DFT results

Hg$_{2}$ZnTe$_{3}$ in Imm2 (-0.75% biaxial strain in the (010) plane) was studied in PET-OMAD-S+D3(BJ) (machine-learned potential), where its lowest optical phonon at the zone centre (negative if imaginary) equals 13.96 cm⁻¹.

Within DFT (LDA), CoNi$_{2}$Cu in P4mm is found to have a calculated band gap of 0.00 eV.

Within PW91, RuCuAl4 in P4/nmm (-1% biaxial strain in the (001) plane) is found to have a density of states within about 0.4 eV of the Fermi level of 0.428 states/eV per atom, an energy relative to the unstrained cell of 1.767 meV/atom and a mean in-plane stress, positive in tension of -1.420 GPa.

Within DFT (r2SCAN), NbMo3N4 in P2/m (-0.5% uniaxial strain along [001]) is found to have a calculated band gap of 0.00 eV.

Within PET-OMat-S (machine-learned potential), Zn$_{6}$S$_{5}$Se in P$\bar{4}$m2 (+4.5% uniaxial strain along [110], other dimensions held) is found to have an energy relative to the unstrained cell of 12.10 meV/atom and a uniaxial stress, positive in tension of 4.048 GPa.

An atomically thin sheet of GaTe (+6% biaxial strain in its plane) was studied in WC, where its electron affinity equals 4.54 eV.

CdHg$_{2}$Te$_{3}$ in Imm2 (-1.2% biaxial strain in the (001) plane) was studied in DFT (PBEsol), where its longest distance from Cd to its first shell of neighbours equals 2.809 Å and its strain normal to the (001) plane equals 1.659 %.

Within DFT (PBEsol), Nb$_{5}$N$_{6}$ in P6$_{3}$/mcm (+1.2% uniaxial strain along [11-20]) is found to have a lattice constant c of 10.28 Å, a density of 7.563 g/cm³, a mean distance to the nearest neighbour of 2.136 Å, a shortest distance from Nb to its first shell of neighbours of 2.123 Å, a longest distance from Nb to its first shell of neighbours of 2.191 Å and a mean transverse strain of -0.302 %. Measurements on unstrained Nb5N6 (P63/mcm) find a = 5.193, c = 10.38 Å (diffraction).